Simulation summary

Compound & Symmetry & System & measured & Theory & Result \\
\hline
MoHfN2 & P-3m1, trigonal & - & - & AM05 & density of states within about 0.2 eV of the Fermi energy 0.318 states/eV per atom \\
Pd4Se & P-42_1c, tetragonal & (001) biaxial strain, ε∥ = +1%, ε⊥ = 0 & - & LAK & density of states within about 0.2 eV of the Fermi energy 0.470 states/eV per atom \\
CuScS2 & P3m1, trigonal & - & smallest direct gap = 2.3 eV (optical absorption) & r2SCANh & theoretical minimum vertical band gap 2.476 eV \\
SnPbO2 & Cmc2_1, orthorhombic & external pressure of 1.5 GPa & - & LDA & volume per atom 16 A^3/atom \\
ReMoS2Te2 & Imm2, orthorhombic & +2% (001) biaxial strain & - & PET-OMAD-S (machine-learned potential) & E(ε) − E(0) 4.523 meV/atom; average in-plane normal stress (+ tensile, − compressive) 1.504 GPa \\
ordered In0.75Ga0.25P & Cm, monoclinic & - & - & r2SCAN & hole effective mass (harmonic mean over directions) 0.208 m_0 \\
InAl5N6 & P4/mmm, tetragonal & - & - & PBEsol & volume per atom 9 A^3/atom \\
ZnCdMg2O4 & Pm, monoclinic & +2% (001) biaxial strain & - & PBEsol & E(ε) − E(0) 4.615 meV/atom; average in-plane normal stress (+ tensile, − compressive) 3.025 GPa \\